Calculated properties

CoNiCu (No. 107) / PBEsol (remark: doubtful: it includes the strain energy of another functional's geometry) / formation energy 0.09 eV atom⁻¹
Si₈Ge₇S (No. 160), far pair / GFN1-xTB (tight binding) (remark: doubtful: the reference from which the result counts may be unsound) / pair association energy (negative favors association) 1.634 eV
cinnabar-type mercuric telluride / PBEsol / mean atomic volume 29.9 Å³/atom [measured: HgTe (F-43m): volume 33.70 Å³/atom (diffraction)]
Si5C3SnGe (Cm) / LDA (remark: doubtful: it includes the strain energy of another functional's geometry) / formation energy 0.23 eV atom⁻¹
VAlO₃(0001) slab (No. 148), 13.6 Å film / r²SCAN / net magnetic moment μ 0.40 μB/atom
Zr₄CN₃ (No. 12) / PBEsol / formation energy -1.74 eV atom⁻¹
InBNP (P3m1), Sn substituting for P, 11.1% Sn / PBEsol / length of lattice vector a 3.359 Å / lattice constant c 5.740 Å / average nearest-neighbor distance at the 3-coordinate dopant site 2.288 Å / per-atom volume change ΔV/V0 2.258 %
AlCu (R-3m), Zn substituting for Al, 1 in 16 / PBE / substitution energy 0.19 eV